At the DFT-HSE06 level, BiNi2GaO6 (space group R3) (-3.6% biaxial strain in the (11-20) plane) shows a lattice constant c of 13.47 Å, a density of 8.021 g/cm³, a mean distance to the nearest neighbour of 1.916 Å, a shortest distance from Ni to its first shell of neighbours of 1.817 Å, a longest distance from Ni to its first shell of neighbours of 2.167 Å and a strain normal to the (11-20) plane of 3.086 %.
At the DFT-HSE06 level, body-centered cubic V (ε_[111] = +0.75%, uniaxial) shows a computed band gap of 0.0 eV. As measured, unstrained V (Im-3m) has a band gap of 0 eV (a metal, no gap).
At the DFT-PBEsol level, In4MnPd5 (space group P4/mmm) (remark: not the ground state) shows a magnetic moment of 0.4 μB per atom.
According to DFT-r2SCAN, MnFe2PtNi2 (space group P4mm) (+1% (001) biaxial strain) (remark: doubtful) has a magnetic moment of 0.0 μB per atom.
At the DFT-r2SCAN level, Ca4PtAg (space group C2/c) (+0.8% (001) biaxial strain) shows a volume of 30 Å³ per atom.
According to r2SCAN+D3(BJ), C2H12B2N2 (space group P21/c) (at 2 GPa) has a computed smallest direct gap of 6.939 eV.
According to DFT-r2SCAN, AgIn (space group P4mm) (relaxed from Cmm2) has a density of 8.856 g/cm³, a mean distance to the nearest neighbour of 2.973 Å, a lattice constant a of 3.154 Å, a lattice constant c of 12.59 Å and a shortest distance from Ag to another atom of 2.886 Å.
At the DFT-PBEsol level, Au5Ag4Sb (space group P3m1) (at a pressure of 8 GPa) shows a volume of 19 Å³ per atom.
According to DFT (LDA), PtS (space group P42/mmc) (ε_biax = +1.5% in the (001) plane, all other strains zero) has an energy relative to the unstrained cell of 7.016 meV/atom and a mean in-plane stress, positive in tension of 3.994 GPa.
According to BEEF-vdW, Ti5Al11 (space group P4mm) (ε_[110] = +3.6%, uniaxial) has a volume of 16 Å³ per atom.
According to HSE06+D3(BJ), C20H28I2O4 (space group P21/c) (remark: without LO-TO splitting) has a highest zone-center phonon of 3224 cm⁻¹.
According to r2SCAN-L, TaAsP (space group P2/c) (ε_[010] = +1.6%, uniaxial) has an energy relative to the unstrained cell of 2.877 meV/atom and a uniaxial stress, positive in tension of 3.488 GPa.
According to DFT-r2SCAN, GaB2NP2 (space group P3m1) has a formation energy of -0.5 eV per atom.
At the PET-OMat-S (machine-learned potential) level, Ba2BiInS5 (space group Cmc21) shows a volume of 28 Å³ per atom. Experiment gives Ba2BiInS5 (Cmc21) a volume of 27.36 Å³/atom (293 K, diffraction).
At the DFT-r2SCAN level, K2PbCd2Te4 (space group C2/m) (ε_[100] = -2%, uniaxial) shows a volume of 35 Å³ per atom.
According to AM05, Zr2Ir2SnAl (space group P-6m2) has a computed band gap of 0.0 eV.
According to DFT-PBEsol, Mn4Co3Ni (space group Amm2) has a computed band gap of 0.0 eV.
According to DFT-HSE06, HfWS2Te2 (space group P3m1) has a computed band gap of 0.0 eV.
At the DFT-HSE06 level, In3Al2P3As2 (space group R3m) shows a computed band gap of 1.5 eV.
At the rMS-RPBEl level, CoNi2In (space group I-4m2) shows a formation energy of 0.1 eV per atom.
According to DFT-HSE06, K2NaTa3O9 (space group P-3m1) has a computed band gap of 3.6 eV.
According to PBEsol+DMFT, CrHf2NbN4 (space group C2/m) (with the lattice vectors of CrTi2NbN4) has a largest lasting moment of a d shell in the paramagnet of 0.909 μB, a largest instantaneous moment of a d shell of 1.970 μB and a mass enhancement of the quasiparticles of 1.877.
According to DFT-HSE06, BeZnSeTe (space group I-4m2) has an energy relative to the Pmm2 order of 6.256 meV/atom and a hole mass (harmonic mean over directions) of 0.301 m_e.
At the PET-OMat-S+D3(BJ) (machine-learned potential) level, Mg4Se2I3Br (space group Cm) shows a formation energy of -1.4 eV per atom.
According to SevenNet-0 (machine-learned potential), Li2NbVS4 (space group P-6m2) (remark: without LO-TO splitting) has a highest zone-center phonon of 389 cm⁻¹.
At the DFT-PBEsol level, beta-HgS (space group F-43m) shows a volume of 26 Å³ per atom. In experiments on HgS (F-43m), the volume is 25.05 Å³/atom (diffraction).
At the DFT-PBEsol level, Ti2WCo3AlGe2 (space group Pm) shows a volume of 13 Å³ per atom.
According to HLE17, NaAgRuCl6 (space group P312) (remark: doubtful: the cells may be in different spin or electronic states, so their differences needn't come from the stated change) has a computed band gap of 0.0 eV.
According to DFT-PBEsol, Sb3AlN2As2 (space group P3m1) (remark: without LO-TO splitting) has a highest zone-center phonon of 681 cm⁻¹.
According to DFT-PBEsol, Hg3BiI3 (space group Pm) (-3% uniaxial strain along [010]) has a volume of 39 Å³ per atom.
At the DFT-PBEsol level, Pu5Si3 (space group I4/mcm) (remark: doubtful) shows a lattice constant c of 5.256 Å. Experiment gives Pu5Si3 (I4/mcm) a = 11.407, c = 5.444 Å (X-ray diffraction).
According to r2SCAN+rVV10, HfOI2 (space group R3m) has a computed smallest direct gap of 1.355 eV.